Computed values

| compound | space group | system | measured | theory | remark | result |
|---|---|---|---|---|---|---|
| Pt5Al(110) slab | C2/m | 10.9 Å thick film | - | LDA | doubtful: it includes the strain energy of another functional's geometry | surface energy γ 2.3 J/m² |
| Ti2PtNiAl2(11-20) slab | P-6m2 | 8.7 Å thick film | - | HSE06 | - | E_vac − EF 4.8 eV |
| V2Ru3Ir3 | Pm | neutral Ir vacancy (site 1 of 3), 32-atom cell, from the pure elements | - | HSE06 | doubtful: it includes the strain energy of another functional's geometry | defect formation energy 3.4 eV |
| Pd3B | Pnma | Co substituting for Pd (14-fold site), 1 in 24 | - | r2SCAN | - | lattice constant a 5.470 Å; b lattice parameter 7.605 Å; lattice constant c 4.856 Å; mean dopant–neighbour distance over the 2 closest atoms 2.160 Å; relative variation of the volume per atom -0.669 % |
| ScInGaN3 | P-3m1 | Si(N) (next to 3 Ga and 3 In), 1/24 substitution | - | r²SCAN+D3(BJ)-ATM | doubtful | total spin moment per cell 0.375 μ_B; maximum site-projected spin moment 0.079 μ_B |
| Ti5Se4 | I4/m | - | - | r2SCAN | - | lattice constant a 9.680 Å; lattice constant c 3.496 Å; volumetric mass density 5.630 g/cm³; ⟨dNN⟩ 2.599 Å; minimum distance between any two atoms 2.589 Å |
| Au6AgIn3(100) slab | P2_1/m | 8.2 Å thick film | - | MS0 | - | E_vac − EF 4.4 eV |
| CoNiZnGe(110) slab | F-43m | 8.1 Å thick film | - | r2SCAN | - | surface energy γ 1.3 J/m² |
| SnO | Pca2_1 | nanosheet, 1L nanosheet | - | rVV10 | - | directionally averaged hole effective mass (harmonic mean) 1.125 m_e |
| CaLa4Y | P4/mmm | - | - | PET-MAD-S 1.6 (machine-learned potential) | - | heat of formation 0.0 eV atom⁻¹ |
| SnS | Cmc2_1 | nanosheet, 1L nanosheet | SnS (Pnma): optical gap = 1.41 eV (film, 4 layers, 1.8 nm, optical absorbance) | r2SCAN | - | calculated E_gap 1.9 eV |
| TiMnTe4 | P-3m1 | Sb(Te) (next to 3 Ti), 1/16 substitution | - | HSEsol | - | total spin moment per cell 13.1 μ_B; maximum site-projected spin moment 4.018 μ_B |
| Sr2AuAl | R3m | V(Sr)[0] (site 2 of 2), 52-atom supercell, referenced to the pure elements | - | SevenNet-l3i5 (machine-learned potential) | - | defect formation energy 1.3 eV |
| ordered AlP0.8Sb0.2 | I-4 | - | - | HSE06 | - | calculated min. direct gap 2.339 eV; directionally averaged hole effective mass (harmonic mean) 0.336 m_e |
| CrRu2(100) slab | Pnma | 10.3 Å thick film | - | LDA | doubtful: it includes the strain energy of another functional's geometry | surface energy γ 3.6 J/m² |
| Y3PSe2 | - | (10-10) film, about 14 Å thick ({211} on the underlying cubic axes), with In for the outermost Y | - | r2SCAN | - | E_vac − EF 4.2 eV |